Relaxed structures from a DFT study of La on In's site in InP (F-43m)

They can include metastable forms and reference structures, such as a clean host or a free molecule. Learned potentials proposed many of the starting structures, and made any amorphous part.

A periodic cell (In26LaP27), relaxed in r2SCAN+rVV10 with forces of up to 0.21 eV/Å left:
54
Lattice="-8.8286 0 8.8286 0 8.8286 8.8286 -8.8286 8.8286 0" pbc="T T T"
In -5.897 2.993 2.934
In -3.001 0.044 2.986
In -8.861 5.829 3.036
P -4.42 4.453 4.409
P -7.373 7.388 4.397
P -10.311 10.328 4.411
In -5.84 0.041 5.829
In -8.82 2.935 5.92
In -2.948 2.984 5.88
In -11.772 5.903 5.888
In -5.896 5.932 5.872
In -8.842 8.859 5.88
P -7.355 4.448 7.348
P -13.243 10.328 7.346
P -10.302 7.376 7.355
P -4.42 7.383 7.355
P -7.364 10.318 7.357
P -10.3 13.277 7.355
In -11.74 2.938 8.837
In -5.892 2.973 8.81
In -14.623 5.828 8.804
In -3.041 5.835 8.821
In -8.829 5.91 8.826
In -11.775 8.858 8.816
In -5.889 8.855 8.833
In -8.835 11.796 8.823
La -8.729 17.289 8.925
P -10.309 4.45 10.301
P -13.259 7.388 10.286
P -7.354 7.373 10.301
P -10.299 10.317 10.295
P -4.427 10.331 10.304
P -16.137 10.41 10.345
P -13.281 13.209 10.31
P -7.373 13.29 10.288
P -10.561 15.96 10.53
In -8.848 2.973 11.761
In -11.784 5.932 11.763
In -5.888 5.901 11.768
In -14.699 8.893 11.787
In -8.821 8.853 11.768
In -11.77 11.786 11.77
P -10.299 7.381 13.237
P -7.353 10.329 13.234
P -16.175 13.208 13.201
P -13.242 16.189 13.242
P -13.223 10.315 13.263
P -10.312 13.191 13.306
In -8.831 5.834 14.616
In -11.751 8.873 14.733
In -14.717 11.786 14.714
P -15.951 15.957 15.927
P -10.271 10.313 16.22
P -13.185 13.192 16.176

A periodic cell (In26LaP27, charge +2), relaxed in r2SCAN+rVV10 with forces of up to 0.21 eV/Å left:
54
Lattice="-8.8286 0 8.8286 0 8.8286 8.8286 -8.8286 8.8286 0" pbc="T T T"
In -0.006 2.827 2.819
In -5.953 3.183 2.882
In -3.106 0.326 3.075
In -8.922 5.863 3.178
P -4.423 4.525 4.407
P -7.39 7.402 4.456
P -10.308 10.416 4.51
In -5.736 0.304 5.721
In -2.896 3.184 5.932
In -11.735 5.87 5.921
In -5.929 5.916 5.91
In -8.858 8.873 5.923
P -13.143 10.412 7.348
P -7.374 4.385 7.358
P -10.291 7.357 7.366
P -4.475 7.404 7.372
P -7.395 10.372 7.371
P -10.23 13.521 7.43
In -14.485 5.869 8.744
In -6.011 2.821 8.817
In -8.837 5.859 8.82
In -11.731 8.874 8.804
In -5.949 8.873 8.834
In -8.84 11.879 8.821
La -8.853 16.59 8.817
In -3.204 5.856 8.902
P -16.357 10.064 10.127
P -7.446 13.52 10.215
P -10.298 4.388 10.285
P -13.196 7.403 10.273
P -7.38 7.356 10.277
P -10.282 10.368 10.271
P -4.535 10.424 10.282
P -13.366 13.091 10.322
P -10.802 16.001 10.778
In -11.743 5.918 11.735
In -5.938 5.862 11.715
In -14.761 8.845 11.723
In -8.818 8.871 11.716
In -11.801 11.736 11.789
P -7.363 10.412 13.132
P -16.162 13.099 13.123
P -10.282 7.405 13.19
P -13.248 10.227 13.238
P -13.241 16.108 13.22
P -10.337 13.1 13.351
In -8.751 5.861 14.463
In -14.698 11.737 14.684
In -11.737 8.847 14.753
In -8.836 11.653 14.821
P -15.719 16.011 15.704
P -13.142 13.11 16.147
P -10.144 10.072 16.35
In -11.67 11.666 17.645

A periodic cell (In26LaP27, charge -2), relaxed in r2SCAN+rVV10 with forces of up to 0.14 eV/Å left:
54
Lattice="-8.8286 0 8.8286 0 8.8286 8.8286 -8.8286 8.8286 0" pbc="T T T"
In -2.954 2.763 0.215
In -5.88 3.01 2.943
In -11.756 8.752 3.011
P -4.397 4.465 4.428
P -7.369 7.379 4.376
P -10.294 10.311 4.433
In -8.596 2.746 5.89
In -2.925 2.982 5.902
In -5.879 5.96 5.888
In -14.646 8.754 5.898
In -8.825 8.824 5.892
P -7.309 4.431 7.323
P -10.289 7.324 7.368
P -4.377 7.381 7.377
P -13.223 10.312 7.361
P -7.342 10.28 7.381
P -10.272 13.273 7.386
In -5.879 2.972 8.844
In -8.829 5.825 8.824
In -11.764 8.826 8.831
In -5.891 8.804 8.876
In -8.804 11.777 8.854
In -11.74 14.742 8.903
P -16.298 10.37 10.183
P -10.335 4.428 10.341
P -7.345 7.272 10.314
P -13.281 7.381 10.285
P -10.276 10.281 10.317
P -13.203 13.225 10.323
P -7.354 13.284 10.304
P -10.273 16.225 10.326
P -4.498 10.212 10.462
In -14.868 8.879 11.618
In -8.813 2.971 11.774
In -11.77 5.96 11.773
In -8.782 8.806 11.768
In -11.718 11.781 11.834
In -14.667 14.695 11.819
In -8.883 14.714 11.766
P -13.387 10.306 13.099
P -7.188 10.212 13.15
P -10.285 7.384 13.28
P -16.168 13.228 13.281
P -10.142 13.154 13.287
P -13.146 16.064 13.339
In -11.919 8.876 14.572
In -17.588 14.745 14.745
In -14.66 11.779 14.763
In -11.689 14.516 14.794
P -10.892 10.927 15.594
P -16.166 16.235 16.21
P -13.213 13.164 16.335
La -9.379 9.25 17.115
In -14.731 14.721 17.601

A periodic cell (In26LaP27, charge -2, atomic moments summing to 0.9 μB), relaxed in r2SCAN+rVV10:
54
Lattice="-8.8286 0 8.8286 0 8.8286 8.8286 -8.8286 8.8286 0" pbc="T T T"
In -2.787 2.75 0.179
In -5.887 2.971 2.946
In -11.761 8.769 3.01
P -4.409 4.456 4.424
P -7.358 7.404 4.376
P -10.293 10.324 4.425
In -3.182 8.813 5.673
In -2.928 2.987 5.903
In -5.886 5.956 5.882
In -14.641 8.768 5.899
In -8.819 8.848 5.889
In -8.635 2.786 6.031
In -11.69 5.732 5.969
P -7.301 4.494 7.376
P -10.283 7.36 7.376
P -4.381 7.353 7.391
P -13.231 10.324 7.369
P -7.33 10.297 7.383
P -10.271 13.267 7.392
In -11.766 8.848 8.843
In -5.916 2.946 8.863
In -8.801 5.917 8.862
In -5.869 8.828 8.869
In -8.794 11.785 8.866
In -11.747 14.713 8.93
P -16.409 10.311 10.074
P -10.291 4.485 10.347
P -13.277 7.401 10.303
P -10.276 10.297 10.334
P -13.217 13.201 10.336
P -7.345 13.292 10.319
P -10.287 16.213 10.349
P -7.316 7.334 10.355
P -4.439 10.245 10.407
In -14.928 8.913 11.558
In -8.802 2.944 11.735
In -11.773 5.953 11.778
In -8.8 8.831 11.807
In -14.662 14.697 11.824
In -8.872 14.724 11.798
In -11.708 11.787 11.868
P -13.431 10.308 13.055
P -7.252 10.244 13.229
P -10.277 7.359 13.299
P -16.153 13.196 13.261
P -10.138 13.169 13.321
P -13.151 16.085 13.332
In -17.561 14.698 14.734
In -14.627 11.787 14.774
P -10.992 10.871 15.464
P -16.107 16.174 16.19
P -13.155 13.149 16.345
La -9.446 9.048 16.977
In -14.669 14.698 17.625

A periodic cell (In26LaP27, charge -4), relaxed in r2SCAN+rVV10 with forces of up to 0.23 eV/Å left:
54
Lattice="-8.8286 0 8.8286 0 8.8286 8.8286 -8.8286 8.8286 0" pbc="T T T"
In -8.798 11.589 2.819
In -5.901 3.107 3.005
In -3.026 0.117 3.088
P -7.415 7.379 4.409
P -4.375 4.513 4.491
P -10.347 10.439 4.506
In -5.928 5.94 5.914
In -8.882 8.879 5.885
In -11.696 12.004 6.112
P -13.226 10.312 7.167
P -10.335 7.353 7.347
P -7.388 4.392 7.363
P -4.433 7.407 7.407
P -7.399 10.37 7.366
P -10.162 13.583 7.426
La -8.978 16.709 8.113
P -15.171 8.405 8.317
In -14.832 11.515 8.736
In -11.75 3 8.844
In -8.861 5.883 8.84
In -11.954 8.8 8.785
In -5.921 8.908 8.862
In -8.905 11.881 8.86
In -11.89 14.668 8.957
P -16.433 10.013 10.058
P -10.326 10.235 10.236
P -13.365 13.07 10.22
P -13.208 7.119 10.254
P -7.382 7.379 10.317
P -4.451 10.398 10.35
P -7.399 13.337 10.323
P -10.288 4.43 10.372
P -10.497 16.206 10.473
In -14.784 8.708 11.534
In -11.819 11.686 11.714
In -14.681 14.659 11.687
In -8.896 8.835 11.849
In -8.936 14.721 11.81
In -11.697 5.999 11.89
P -13.306 10.149 13.114
P -16.103 13.072 13.05
P -7.354 10.342 13.219
P -10.375 13.167 13.222
P -13.288 16.149 13.223
P -10.154 7.276 13.452
In -6.303 8.462 14.63
In -14.665 11.693 14.613
In -11.774 8.869 14.67
In -8.874 11.753 14.704
In -11.782 14.693 14.681
In -16.825 14.801 14.697
P -13.231 13.174 16.109
P -10.324 10.316 16.201
In -15.012 14.676 17.23

A periodic cell (In26LaP27, charge -3, atomic moments summing to 0.5 μB), relaxed in r2SCAN+rVV10 with forces of up to 0.17 eV/Å left:
54
Lattice="-8.8286 0 8.8286 0 8.8286 8.8286 -8.8286 8.8286 0" pbc="T T T"
In -8.826 11.58 2.799
In -5.903 3.09 2.986
In -3.062 0.1 3.079
P -7.411 7.383 4.416
P -4.393 4.51 4.477
P -10.365 10.413 4.481
In -5.929 5.939 5.917
In -8.9 8.87 5.878
In -11.689 12.01 6.049
P -13.195 10.352 7.196
P -10.357 7.347 7.334
P -7.388 4.395 7.364
P -4.428 7.403 7.396
P -7.413 10.356 7.353
P -10.167 13.561 7.409
La -8.967 16.723 8.159
P -15.111 8.334 8.291
In -11.771 2.981 8.847
In -8.883 5.877 8.824
In -11.936 8.802 8.791
In -5.934 8.892 8.842
In -14.834 11.534 8.751
In -8.904 11.867 8.843
In -11.892 14.672 8.945
P -16.428 10.011 10.059
P -10.326 10.25 10.236
P -13.362 13.073 10.222
P -13.182 7.163 10.31
P -7.4 7.371 10.295
P -4.471 10.378 10.336
P -7.403 13.334 10.305
P -10.308 4.423 10.356
P -10.512 16.193 10.482
In -14.783 8.738 11.571
In -5.903 5.805 11.666
In -11.814 11.7 11.718
In -8.886 8.846 11.822
In -8.928 14.733 11.814
In -11.672 5.984 11.913
P -13.295 10.166 13.128
P -16.154 13.069 13.053
P -7.361 10.346 13.222
P -10.365 13.174 13.22
P -13.328 16.12 13.204
P -10.129 7.307 13.443
In -14.701 11.685 14.598
In -6.133 8.605 14.654
In -11.766 8.874 14.677
In -8.88 11.759 14.718
In -11.806 14.689 14.675
In -16.881 14.786 14.738
P -13.251 13.149 16.099
P -10.321 10.315 16.215
In -14.871 14.674 17.35

A periodic cell (In26LaP27, charge -1, atomic moments summing to 0.5 μB), relaxed in r2SCAN+rVV10 with forces of up to 0.12 eV/Å left:
54
Lattice="-8.8286 0 8.8286 0 8.8286 8.8286 -8.8286 8.8286 0" pbc="T T T"
In -2.985 2.939 0.111
In -5.858 2.947 2.959
In -8.832 5.876 2.957
In -11.756 8.786 3.018
P -4.395 4.441 4.43
P -7.355 7.379 4.395
P -10.284 10.313 4.44
In -8.698 2.902 5.883
In -11.714 5.785 5.936
In -5.872 5.933 5.886
In -14.633 8.79 5.893
In -8.813 8.833 5.899
In -11.747 11.807 5.909
P -7.321 4.447 7.354
P -10.285 7.349 7.372
P -4.381 7.364 7.378
P -13.217 10.315 7.372
P -7.332 10.29 7.383
P -10.265 13.262 7.391
In -5.901 2.946 8.838
In -14.718 5.893 8.825
In -8.814 5.882 8.841
In -11.758 8.836 8.843
In -5.863 8.827 8.864
In -8.796 11.778 8.861
In -11.773 14.697 8.892
P -16.316 10.324 10.168
P -10.309 4.443 10.329
P -7.333 7.331 10.325
P -13.263 7.382 10.301
P -10.273 10.292 10.325
P -13.24 13.207 10.316
P -7.331 13.256 10.326
P -4.404 10.257 10.381
P -10.337 16.141 10.392
In -14.853 8.874 11.635
In -8.822 2.945 11.753
In -11.772 5.937 11.782
In -8.79 8.831 11.795
In -11.735 11.78 11.813
In -14.685 14.703 11.799
P -13.374 10.309 13.111
P -7.264 10.259 13.24
P -16.176 13.212 13.239
P -10.284 7.374 13.277
P -10.211 13.21 13.26
P -13.183 16.116 13.297
In -11.929 8.849 14.568
In -14.683 11.778 14.74
In -17.6 14.7 14.708
P -10.799 10.786 15.704
P -16.101 16.155 16.136
P -13.253 13.235 16.256
La -9.303 8.974 17.187

A periodic cell (In26LaP27, charge +1, atomic moments summing to 0.6 μB), relaxed in r2SCAN+rVV10 with forces of up to 0.18 eV/Å left:
54
Lattice="-8.8286 0 8.8286 0 8.8286 8.8286 -8.8286 8.8286 0" pbc="T T T"
In -5.921 3.084 2.91
In -3.053 0.189 3.038
In -8.882 5.815 3.133
P -4.426 4.498 4.403
P -7.387 7.406 4.416
P -10.304 10.388 4.453
In -5.787 0.19 5.779
In -2.93 3.084 5.895
In -11.757 5.904 5.902
In -5.914 5.937 5.883
In -8.854 8.879 5.897
In -8.824 2.865 5.992
P -7.366 4.439 7.356
P -10.3 7.385 7.358
P -4.453 7.401 7.364
P -13.199 10.39 7.353
P -7.377 10.354 7.358
P -10.273 13.39 7.382
In -11.667 2.866 8.836
In -5.948 2.928 8.822
In -14.522 5.817 8.779
In -8.834 5.908 8.823
In -3.113 5.854 8.843
In -11.758 8.88 8.806
In -5.92 8.875 8.832
In -8.841 11.837 8.815
La -8.712 16.863 8.946
P -16.254 10.246 10.227
P -7.408 13.399 10.25
P -10.3 4.439 10.293
P -13.235 7.405 10.273
P -7.367 7.382 10.291
P -10.296 10.354 10.283
P -4.474 10.38 10.291
P -13.321 13.177 10.328
P -10.697 15.95 10.685
In -8.832 2.927 11.707
In -11.77 5.936 11.748
In -8.824 8.874 11.74
In -5.902 5.918 11.752
In -14.721 8.889 11.762
In -11.786 11.775 11.782
P -10.29 7.4 13.21
P -7.365 10.378 13.187
P -16.155 13.176 13.163
P -13.24 16.184 13.246
P -13.224 10.283 13.261
P -10.326 13.134 13.358
In -8.807 5.853 14.545
In -14.703 11.774 14.701
In -11.731 8.86 14.756
P -15.797 15.952 15.793
P -13.128 13.134 16.162
P -10.161 10.13 16.33

A periodic cell (In26LaP27, charge +2), relaxed in HSE06 with forces of up to 0.12 eV/Å left:
54
Lattice="-8.8286 0 8.8286 0 8.8286 8.8286 -8.8286 8.8286 0" pbc="T T T"
In -5.942 3.164 2.892
In -3.102 0.335 3.073
In -8.911 5.867 3.16
P -4.422 4.529 4.407
P -7.386 7.405 4.445
P -10.296 10.42 4.5
In -5.739 0.314 5.724
In -2.907 3.163 5.923
In -11.728 5.853 5.928
In -5.932 5.918 5.912
In -8.853 8.871 5.919
P -7.373 4.38 7.359
P -10.293 7.359 7.365
P -4.465 7.406 7.367
P -13.154 10.414 7.36
P -7.39 10.368 7.369
P -10.239 13.494 7.423
In -6.019 2.819 8.831
In -14.504 5.871 8.753
In -8.838 5.856 8.819
In -11.735 8.871 8.809
In -5.943 8.871 8.831
In -8.84 11.871 8.819
La -8.846 16.648 8.824
In -3.183 5.866 8.893
P -16.348 10.051 10.137
P -7.439 13.49 10.223
P -10.299 4.383 10.286
P -13.209 7.404 10.275
P -7.381 7.357 10.276
P -10.284 10.367 10.272
P -4.526 10.425 10.272
P -13.352 13.101 10.308
P -10.794 16.025 10.776
In -8.821 2.824 11.638
In -5.946 5.849 11.708
In -11.742 5.92 11.73
In -14.76 8.85 11.724
In -8.823 8.869 11.72
In -11.802 11.732 11.787
P -7.375 10.414 13.14
P -16.177 13.109 13.135
P -10.287 7.405 13.199
P -13.251 10.227 13.238
P -13.239 16.092 13.221
P -10.324 13.106 13.336
In -8.761 5.869 14.484
In -11.74 8.851 14.749
In -14.701 11.735 14.684
In -8.848 11.651 14.829
P -15.722 16.035 15.71
P -13.156 13.115 16.16
P -10.155 10.059 16.339
In -11.661 11.662 17.635

A periodic cell (In26LaP27, charge +1, net moment 1 μB), relaxed in HSE06:
54
Lattice="-8.8286 0 8.8286 0 8.8286 8.8286 -8.8286 8.8286 0" pbc="T T T"
In -5.915 3.069 2.916
In -3.047 0.179 3.037
In -8.865 5.829 3.107
P -4.424 4.491 4.405
P -7.378 7.403 4.42
P -10.301 10.382 4.45
In -5.79 0.178 5.784
In -2.932 3.071 5.894
In -11.753 5.897 5.905
In -5.914 5.925 5.891
In -8.85 8.874 5.897
In -8.833 2.875 5.976
P -7.368 4.425 7.359
P -10.298 7.381 7.36
P -4.444 7.399 7.358
P -7.374 10.345 7.362
P -13.203 10.384 7.356
P -10.275 13.373 7.38
In -11.683 2.876 8.826
In -5.942 2.925 8.83
In -14.549 5.83 8.796
In -8.833 5.901 8.824
In -3.094 5.859 8.837
In -11.759 8.874 8.809
In -5.913 8.87 8.834
In -8.839 11.832 8.818
La -8.747 16.946 8.912
P -16.245 10.246 10.235
P -10.297 4.424 10.291
P -13.233 7.403 10.282
P -7.366 7.378 10.291
P -10.294 10.345 10.285
P -4.465 10.375 10.292
P -13.306 13.187 10.322
P -7.4 13.377 10.257
P -10.667 15.976 10.659
In -8.824 2.922 11.712
In -11.762 5.925 11.746
In -8.822 8.87 11.746
In -5.905 5.91 11.751
In -14.722 8.882 11.762
In -11.782 11.768 11.78
P -10.296 7.4 13.217
P -7.364 10.374 13.195
P -16.162 13.186 13.178
P -13.239 16.175 13.246
P -13.228 10.281 13.257
P -10.318 13.154 13.333
In -8.815 5.859 14.564
In -14.705 11.768 14.704
In -11.736 8.864 14.751
P -15.824 15.978 15.823
P -13.153 13.155 16.169
P -10.184 10.161 16.307

A periodic cell (In26LaP27), relaxed in HSE06:
54
Lattice="-8.8286 0 8.8286 0 8.8286 8.8286 -8.8286 8.8286 0" pbc="T T T"
In -5.895 2.98 2.936
In -2.994 0.029 2.979
In -8.853 5.833 3.021
P -4.422 4.447 4.407
P -7.372 7.383 4.399
P -10.311 10.323 4.406
In -5.848 0.029 5.836
In -8.826 2.937 5.915
In -2.952 2.975 5.875
In -11.768 5.898 5.889
In -5.897 5.923 5.876
In -8.842 8.856 5.879
P -13.249 10.323 7.345
P -7.358 4.441 7.35
P -10.303 7.377 7.355
P -4.42 7.376 7.356
P -7.365 10.314 7.358
P -10.305 13.269 7.351
In -11.744 2.937 8.832
In -5.887 2.975 8.815
In -14.635 5.832 8.807
In -3.023 5.842 8.822
In -8.831 5.909 8.826
In -11.778 8.856 8.816
In -5.889 8.852 8.831
In -8.836 11.796 8.821
La -8.744 17.376 8.911
P -10.307 4.441 10.299
P -13.256 7.382 10.287
P -7.357 7.373 10.299
P -10.299 10.314 10.293
P -4.422 10.324 10.303
P -13.271 13.218 10.309
P -7.369 13.277 10.29
P -16.115 10.413 10.367
P -10.516 15.992 10.494
In -8.84 2.974 11.768
In -11.78 5.923 11.762
In -5.891 5.9 11.765
In -14.69 8.878 11.795
In -8.825 8.851 11.769
In -11.77 11.78 11.77
P -10.3 7.376 13.239
P -7.355 10.323 13.238
P -16.175 13.218 13.213
P -13.242 16.184 13.243
P -13.222 10.311 13.263
P -10.308 13.199 13.292
In -8.832 5.842 14.633
In -11.758 8.862 14.729
In -14.716 11.78 14.715
P -15.988 15.99 15.971
P -10.293 10.32 16.197
P -13.194 13.199 16.178

A periodic cell (In26LaP27, charge -2, net moment 2 μB), relaxed in HSE06:
54
Lattice="-8.8286 0 8.8286 0 8.8286 8.8286 -8.8286 8.8286 0" pbc="T T T"
In -2.836 2.804 0.173
In -5.889 2.955 2.945
In -11.758 8.772 2.992
P -4.415 4.44 4.417
P -7.362 7.391 4.382
P -10.296 10.316 4.423
In -3.121 8.799 5.727
In -2.937 2.97 5.896
In -5.885 5.942 5.88
In -14.659 8.77 5.9
In -8.822 8.843 5.888
In -8.642 2.84 5.979
P -7.298 4.485 7.382
P -4.394 7.344 7.385
P -10.29 7.357 7.369
P -13.237 10.316 7.366
P -7.336 10.3 7.375
P -10.283 13.255 7.38
In -11.769 8.842 8.839
In -8.807 5.917 8.854
In -5.875 8.826 8.856
In -14.734 11.772 8.866
In -8.803 11.784 8.857
In -11.751 14.712 8.912
P -16.352 10.318 10.136
P -10.281 4.476 10.35
P -7.324 7.338 10.344
P -13.273 7.389 10.298
P -10.284 10.299 10.327
P -13.214 13.207 10.337
P -7.348 13.277 10.316
P -10.292 16.213 10.329
P -4.44 10.244 10.39
In -14.877 8.903 11.611
In -11.778 5.936 11.775
In -8.813 8.826 11.799
In -17.627 11.77 11.751
In -14.669 14.698 11.817
In -8.872 14.73 11.78
In -11.717 11.781 11.86
P -13.379 10.291 13.105
P -7.272 10.242 13.227
P -10.283 7.345 13.281
P -16.15 13.202 13.266
P -10.161 13.187 13.301
P -13.166 16.098 13.318
In -17.58 14.696 14.73
In -14.631 11.779 14.766
In -11.705 14.575 14.781
P -10.931 10.86 15.525
P -16.13 16.173 16.182
P -13.173 13.168 16.325
La -9.373 9.114 17.055
In -14.69 14.704 17.625

A periodic cell (In26LaP27, charge -2), relaxed in HSE06:
54
Lattice="-8.8286 0 8.8286 0 8.8286 8.8286 -8.8286 8.8286 0" pbc="T T T"
In -2.951 2.808 0.177
In -5.889 2.965 2.943
P -4.409 4.441 4.42
P -7.372 7.366 4.387
P -10.296 10.304 4.421
In -8.649 2.839 5.849
In -3.05 8.816 5.771
In -2.935 2.963 5.89
In -5.885 5.929 5.886
In -8.822 8.833 5.89
P -7.319 4.421 7.344
P -10.29 7.342 7.367
P -4.399 7.355 7.371
P -13.229 10.305 7.362
P -7.342 10.289 7.378
P -10.284 13.255 7.375
In -8.83 5.849 8.83
In -11.766 8.83 8.839
In -5.881 8.815 8.864
In -14.697 11.796 8.855
In -8.811 11.779 8.85
In -11.751 14.728 8.885
P -16.234 10.357 10.245
P -10.315 4.423 10.336
P -7.346 7.302 10.314
P -13.271 7.365 10.287
P -10.281 10.288 10.321
P -13.207 13.227 10.334
P -7.352 13.269 10.307
P -10.281 16.219 10.291
P -4.474 10.235 10.425
In -14.817 8.855 11.669
In -8.875 14.731 11.737
In -11.772 5.927 11.769
In -8.796 8.814 11.782
In -17.631 11.796 11.78
In -11.729 11.773 11.841
In -14.678 14.704 11.812
In -11.753 17.588 11.803
P -13.345 10.285 13.144
P -7.233 10.232 13.191
P -10.286 7.348 13.256
P -16.155 13.225 13.282
P -10.18 13.207 13.261
P -13.169 16.103 13.321
In -17.598 14.73 14.74
In -14.681 17.584 14.742
In -14.647 11.773 14.761
In -11.711 14.568 14.78
P -10.856 10.87 15.604
P -16.191 16.217 16.218
P -13.212 13.189 16.313
La -9.31 9.304 17.175
In -14.739 14.719 17.609

A periodic cell (In26LaP27, charge -4), relaxed in HSE06 with forces of up to 0.10 eV/Å left:
54
Lattice="-8.8286 0 8.8286 0 8.8286 8.8286 -8.8286 8.8286 0" pbc="T T T"
In -8.807 11.62 2.833
In -5.902 3.075 2.994
In -3.011 0.107 3.068
P -7.394 7.376 4.413
P -4.373 4.483 4.478
P -10.337 10.428 4.5
In -5.92 5.911 5.908
In -8.87 8.87 5.883
In -11.684 11.994 6.101
P -13.202 10.319 7.171
P -10.324 7.354 7.348
P -7.378 4.379 7.367
P -4.446 7.394 7.403
P -7.404 10.368 7.368
P -10.17 13.571 7.426
La -8.934 16.759 8.144
P -15.111 8.413 8.289
In -14.812 11.502 8.743
In -11.769 2.99 8.836
In -8.857 5.871 8.83
In -11.941 8.806 8.785
In -5.935 8.89 8.855
In -8.91 11.881 8.86
In -11.883 14.668 8.948
P -16.445 10.052 10.094
P -13.368 13.085 10.225
P -13.214 7.141 10.254
P -7.394 7.37 10.314
P -10.335 10.247 10.253
P -4.453 10.372 10.335
P -7.392 13.328 10.317
P -10.303 4.43 10.358
P -10.473 16.193 10.468
In -14.781 8.729 11.537
In -5.86 5.841 11.694
In -11.822 11.704 11.723
In -8.903 8.826 11.845
In -8.915 14.714 11.819
In -11.714 5.987 11.878
P -13.313 10.17 13.127
P -16.105 13.085 13.06
P -7.361 10.33 13.216
P -10.371 13.181 13.235
P -13.289 16.157 13.222
P -10.172 7.27 13.438
In -6.32 8.446 14.614
In -14.678 11.704 14.632
In -11.789 8.848 14.662
In -8.867 11.75 14.705
In -11.788 14.704 14.686
In -16.857 14.805 14.713
P -13.253 13.201 16.121
P -10.338 10.317 16.184
In -15.03 14.7 17.246

A periodic cell (In26LaP27, charge -3, net moment 1 μB), relaxed in HSE06:
54
Lattice="-8.8286 0 8.8286 0 8.8286 8.8286 -8.8286 8.8286 0" pbc="T T T"
In -8.831 11.619 2.826
In -3.033 0.087 3.046
In -5.908 3.053 2.97
P -7.399 7.371 4.411
P -4.398 4.477 4.458
P -10.352 10.396 4.478
In -5.926 5.911 5.906
In -8.885 8.853 5.876
In -11.687 11.989 6.031
P -13.183 10.358 7.214
P -10.347 7.347 7.342
P -7.383 4.383 7.364
P -4.437 7.384 7.387
P -7.415 10.344 7.357
P -10.178 13.537 7.397
La -8.943 16.794 8.174
P -15.076 8.34 8.276
In -11.785 2.976 8.837
In -8.873 5.868 8.819
In -11.927 8.803 8.797
In -5.937 8.87 8.835
In -14.828 11.53 8.769
In -8.909 11.861 8.837
In -11.878 14.664 8.927
P -16.45 10.056 10.093
P -13.363 13.091 10.228
P -10.317 4.422 10.343
P -13.189 7.184 10.318
P -7.406 7.365 10.296
P -10.335 10.261 10.251
P -4.468 10.353 10.32
P -7.399 13.315 10.299
P -10.485 16.17 10.467
In -14.792 8.758 11.569
In -5.902 5.82 11.68
In -11.821 11.712 11.728
In -8.897 8.83 11.819
In -8.912 14.713 11.816
In -11.691 5.964 11.898
P -13.313 10.188 13.138
P -16.153 13.093 13.072
P -7.367 10.325 13.217
P -10.367 13.184 13.231
P -13.311 16.129 13.201
P -10.156 7.298 13.426
In -14.715 11.7 14.622
In -6.074 8.652 14.656
In -11.789 8.854 14.66
In -8.874 11.756 14.71
In -11.807 14.696 14.685
In -16.925 14.809 14.752
P -13.271 13.178 16.113
P -10.346 10.323 16.184
In -14.863 14.697 17.4

A periodic cell (In26LaP27, charge -1, net moment 1 μB), relaxed in HSE06:
54
Lattice="-8.8286 0 8.8286 0 8.8286 8.8286 -8.8286 8.8286 0" pbc="T T T"
In -3.007 2.981 0.055
P -4.417 4.422 4.407
P -7.362 7.363 4.4
P -10.3 10.302 4.413
In -3.017 8.821 5.825
In -8.743 2.93 5.872
In -2.945 2.952 5.881
In -11.746 5.845 5.901
In -5.885 5.907 5.881
In -8.825 8.833 5.885
P -7.334 4.433 7.359
P -4.412 7.348 7.362
P -10.298 7.359 7.36
P -13.243 10.303 7.352
P -7.353 10.299 7.364
P -10.298 13.249 7.356
In -5.866 2.972 8.832
In -8.827 5.885 8.828
In -11.774 8.838 8.83
In -5.878 8.828 8.836
In -8.821 11.787 8.835
In -11.79 14.696 8.848
P -10.309 4.431 10.313
P -7.354 7.349 10.302
P -13.263 7.37 10.292
P -10.293 10.3 10.304
P -4.412 10.279 10.323
P -16.147 10.404 10.343
P -13.232 13.227 10.321
P -7.349 13.25 10.306
P -10.364 16.096 10.382
In -14.745 8.853 11.746
In -8.829 2.978 11.79
In -11.78 5.912 11.769
In -8.817 8.831 11.776
In -11.746 11.776 11.803
In -5.877 11.757 11.764
In -14.704 14.719 11.775
In -8.837 14.688 11.788
In -11.773 17.632 11.788
P -10.302 7.36 13.244
P -13.288 10.305 13.201
P -7.319 10.28 13.225
P -16.172 13.237 13.244
P -10.254 13.222 13.267
P -13.215 16.161 13.258
In -8.816 5.873 14.688
In -14.698 11.777 14.728
In -14.688 17.638 14.695
P -10.623 10.608 15.89
P -16.116 16.122 16.099
P -13.259 13.261 16.21
La -9.046 8.994 17.447
In -14.729 14.72 17.646

A periodic cell (In26LaP27, charge +2), relaxed in DD-RSH-CAM:
54
Lattice="-8.8286 0 8.8286 0 8.8286 8.8286 -8.8286 8.8286 0" pbc="T T T"
In -5.951 3.176 2.883
In -3.103 0.341 3.075
In -8.911 5.862 3.164
P -4.422 4.52 4.407
P -7.385 7.404 4.447
P -10.299 10.423 4.511
In -5.738 0.32 5.723
In -2.898 3.176 5.932
In -11.73 5.857 5.927
In -5.929 5.913 5.91
In -8.854 8.868 5.92
P -7.374 4.382 7.359
P -10.293 7.359 7.364
P -4.467 7.406 7.365
P -13.144 10.418 7.356
P -7.391 10.367 7.37
P -10.23 13.509 7.431
In -6.014 2.818 8.824
In -14.499 5.867 8.753
In -8.838 5.859 8.819
In -11.735 8.868 8.807
In -5.944 8.869 8.831
In -8.84 11.871 8.82
La -8.845 16.623 8.825
In -3.186 5.863 8.892
P -16.353 10.052 10.131
P -7.447 13.504 10.214
P -10.298 4.384 10.284
P -13.207 7.404 10.277
P -7.38 7.358 10.276
P -10.285 10.365 10.271
P -4.535 10.427 10.275
P -13.359 13.1 10.312
P -10.801 16.02 10.782
In -8.828 2.823 11.642
In -11.744 5.914 11.733
In -5.944 5.854 11.709
In -14.761 8.849 11.725
In -8.823 8.867 11.718
In -11.801 11.734 11.785
P -7.372 10.416 13.131
P -16.173 13.107 13.129
P -10.29 7.407 13.197
P -13.251 10.232 13.237
P -13.239 16.097 13.221
P -10.328 13.103 13.344
In -8.763 5.866 14.48
In -11.74 8.851 14.749
In -14.702 11.736 14.685
In -8.842 11.647 14.827
P -15.717 16.03 15.704
P -13.149 13.112 16.156
P -10.148 10.055 16.346
In -11.664 11.658 17.64
